According to DFT (LDA), the Cs2HgO2 (110) surface (space group I4/mmm, #139) (6.4 Å film) has an ionisation energy of 3.67 eV.
At the r2SCAN+D3(BJ)-ATM level, the (0001) surface of hexagonal La2O3 (space group P-3m1) (18.6 Å film) shows an ionisation energy of 5.70 eV.
According to DFT (LDA), the 2H-SiC (10-10) surface (space group P63mc, #186) (10.7 Å film, hydrogen-capped) has an ionisation energy of 4.91 eV.
According to DFT (LDA), the ordered Mg0.5Zn0.5O (11-20) surface (space group P3m1, #156) (4.9 Å film) has an ionisation energy of 6.09 eV.
According to DFT (LDA), a sheet of BiSbGa2Te6 (space group Pm, #6) (2 layers) (remark: doubtful) has an ionisation energy of 5.00 eV.
According to DFT (PBEsol), the ordered Si0.5Ge0.5 (010) surface (space group Cm, #8) (7.9 Å film, hydrogen-capped) has an ionisation energy of 4.56 eV.
According to DFT (PBE), the wurtzite-derived ZnSiN2 (010) surface (9.5 Å film) has an ionisation energy of 6.04 eV.
At the DFT (PBE) level, the t-HfO2 (100) surface (8.9 Å film) shows an ionisation energy of 5.08 eV.
According to DFT (r2SCAN), the LaSi2TaO8 (100) surface (space group I-4m2, #119) (6.9 Å film) has an ionisation energy of 7.43 eV.
According to DFT (PBE), the Y2ClF (11-20) surface (space group R3m, #160) (5.5 Å film) has an ionisation energy of 2.77 eV.
At the DFT (PBEsol) level, the beta-Ge3N4 (0001) surface (space group P63/m, #176) (4.6 Å film) shows an ionisation energy of 6.14 eV.
According to DFT (PBE), the ZrSiO4 (110) surface (space group F-43m, #216) (8.8 Å film) has an ionisation energy of 5.81 eV.
At the r2SCAN+rVV10 level, a sheet of SbInSe2Te (remark: doubtful) shows an ionisation energy of 4.83 eV.
At the DFT (LDA) level, the TlSbPBr (11-20) surface (space group R3m, #160) (7.9 Å film) shows an ionisation energy of 4.47 eV.
At the DFT (PBE) level, a neutral Te vacancy (6-fold site) in a sheet of Sb4S3Te3 (20-atom cell) shows an ionisation energy of 5.54 eV.
At the HSE06@PBE level, the ordered AlAs0.5P0.5 (11-20) surface (space group P3m1, #156) (3.9 Å film) shows an ionisation energy of 6.29 eV.
According to DFT (PBEsol), the (101) surface of PtS (space group P42/mmc) (12.1 Å film) has an ionisation energy of 5.39 eV.
According to DFT (PBE), the (001) surface of SrMgO2 (space group Pnma) (11.4 Å film) has an ionisation energy of 5.51 eV.
According to DFT (PBE), the (010) surface of Li3Al2GaO6 (space group C2/m) (4.3 Å film) has an ionisation energy of 5.39 eV.
At the DFT (PBE) level, the CsGaS2-mC16 (001) surface (space group C2/c, #15) (11.0 Å film) shows an ionisation energy of 5.24 eV.
At the PBE+D3(BJ) level, a sheet of BiSbTe3 (space group C2/m) (1 layer) shows an ionisation energy of 5.11 eV.
At the DFT (PBEsol) level, the zinc-blende ZnS (110) surface (space group F-43m, #216) (5.7 Å film) shows an ionisation energy of 5.98 eV. In the lab, the (110) surface of ZnS (F-43m) shows an ionisation energy of 7.5 eV ((110) face, photoemission).
At the DFT (PBE) level, the ilmenite-type MgGeO3 (11-20) surface (space group R-3, #148) (7.4 Å film) shows an ionisation energy of 7.00 eV.
At the PBE+D3 level, a sheet of Sb2Se2Te (space group R-3m, #166) (3 layers) shows an ionisation energy of 5.00 eV.